Task: estimate the DFT-PBE result for trigonal S1 Se1 Zr1 [P3m1] (+1.2% uniaxial strain parallel to [11-20]).
Answer: calculated band gap 0.42 eV
In the lab, unstrained S1 Se1 Zr1 (alloy, P-3m1) shows a band gap of 1.32 eV (optical absorption).

Q: What does DFT-PBE give for Sc2InN3 [C2/m] (+1.6% biaxial strain in the (001) plane)?
A: The calculated band gap is 0.82 eV.

Task: estimate the rVV10 result for trigonal As3 Ga3 N4 Sb2 [P3m1] (3 GPa).
Answer: calculated band gap 0.00 eV

Task: estimate the DFT-PBE result for tetragonal H4 Li2 Pd1 [I4/mmm].
Answer: calculated band gap 1.32 eV

Q: What does PBE+D3(BJ) give for monoclinic Bi1 In1 Se8 Ta2 [P2] (1.5 GPa)?
A: The calculated band gap is 0.00 eV.

Q: What does DFT (LDA) give for trigonal Al1 Cu2 In1 Se4 [P-3m1]?
A: The calculated band gap is 0.55 eV.

Q: What does GW (G0W0 from PBE) give for rhombohedral Al2 Ga1 In1 O6 [R3]?
A: The calculated band gap is 4.80 eV.

Q: What does PBE+SOC give for cubic C3 Ge5 [P-43m]?
A: The calculated band gap is 0.00 eV.

Task: estimate the DFT-PBEsol result for orthorhombic As1 O5 W1 [Pnma] (using the WPO5 cell parameters).
Answer: calculated band gap 0.00 eV

Task: estimate the DFT-r2SCAN result for monoclinic Cu1 O2 Sn1 [Pm].
Answer: calculated band gap 0.00 eV

Task: estimate the DFT-PBE result for Ni2Cu3 [I4/mmm] (+1% uniaxial strain along [110]).
Answer: calculated band gap 0.00 eV

Q: What does DFT-PBEsol give for wurtzite AlN [P63mc] (-2.25% uniaxial strain along [11-20], other dimensions held)?
A: The calculated band gap is 4.31 eV.
When unstrained AlN (wurtzite, P63mc) is measured, the band gap is 5.9 eV (300 K).

Task: estimate the optB88-vdW result for monoclinic Nb1 Si8 Ta1 Ti2 [Cm] (-1% uniaxial strain parallel to [001]).
Answer: calculated band gap 0.00 eV

Q: What does DFT-PBE give for orthorhombic Al5 Co1 Ni3 Ru1 [Amm2] (+3% [010] uniaxial strain, lateral dimensions fixed)?
A: The calculated band gap is 0.00 eV.

Task: estimate the vdW-DF-C09 result for Ge2TeSe [Pmc21] (-2.4% uniaxial strain along [100]).
Answer: calculated band gap 0.35 eV

Task: estimate the PBE0@PBE result for orthorhombic O2 Si1 [Ima2] (biaxial ε∥ = +0.5%, (001) plane).
Answer: calculated band gap 8.16 eV
Experiment gives unstrained O2 Si1 (phase not stated) a band gap of 9.0 eV (300 K).

Q: What does DFT-PBE give for orthorhombic Au2 Br5 Cl1 Cs2 [Fmm2] (biaxial ε∥ = +3%, (001) plane)?
A: The calculated band gap is 0.97 eV.

Q: What does HSE06@PBE give for PbGeO2 [P4/nmm]?
A: The calculated band gap is 1.99 eV.

Q: What does DFT-PBE give for tetragonal Co1 Ni1 O6 Y2 [P4mm] (using the Bi2CoNiO6 cell parameters)?
A: The calculated band gap is 0.00 eV.

Q: What does TPSS give for tetragonal HfO2 ((001) biaxial strain, ε∥ = -3%, ε⊥ = 0)?
A: The calculated band gap is 4.63 eV.
In experiments on unstrained HfO2 (phase not stated), the band gap is 5.8 eV (approximate).

Q: What does B3LYP give for SrMnBi2 [I-4m2] (+0.75% uniaxial strain along [110]) (remark: doubtful: the step to a band edge, which was taken from another method's bands, may not hold here)?
A: The calculated band gap is 1.03 eV.

Task: estimate the DFT-PBEsol result for trigonal Be1 Cd1 Se1 Te1 [P3m1].
Answer: calculated band gap 0.42 eV

Q: What does DFT (LDA) give for Li2ClBr [P3m1]?
A: The calculated band gap is 5.01 eV.

Task: estimate the DFT-PBE result for trigonal F6 Li2 Mn1 [P-3m1].
Answer: calculated band gap 2.52 eV

Task: estimate the GW (G0W0 from PBE) result for rock-salt RbH [Fm-3m] (+0.75% biaxial strain in the (001) plane).
Answer: calculated band gap 5.12 eV
In the lab, unstrained RbH (Fm-3m) shows a band gap of 4.91 eV (powder, optical transmission).

Q: What does HSE06@PBE give for PbSi2C3 [P3m1] (at 6 GPa)?
A: The calculated band gap is 1.12 eV.

Q: What does DFT-HSE06 give for orthorhombic Al3 B5 N8 [Amm2]?
A: The calculated band gap is 4.06 eV.

Task: estimate the GW (G0W0 from PBE) result for Ga3AlO6 [R3].
Answer: calculated band gap 4.89 eV
In experiments on Al0.5Ga1.5O3 (alloy, monoclinic beta, C2/m), the band gap is 5.15 eV (film, XPS energy loss onset).

Task: estimate the DFT (LDA) result for orthorhombic Al1 As2 B3 N2 [Pmm2].
Answer: calculated band gap 0.00 eV

Task: estimate the DFT (LDA) result for orthorhombic In1 Sb1 Te3 [Immm] (4 GPa).
Answer: calculated band gap 0.00 eV

Task: estimate the PBE0@PBE result for δ-CsPbI3 (remark: doubtful: the k-mesh, or the interpolation on it, may be too coarse).
Answer: calculated band gap 3.86 eV

Task: estimate the LDA (VWN) result for rhombohedral MoS2.
Answer: calculated band gap 0.69 eV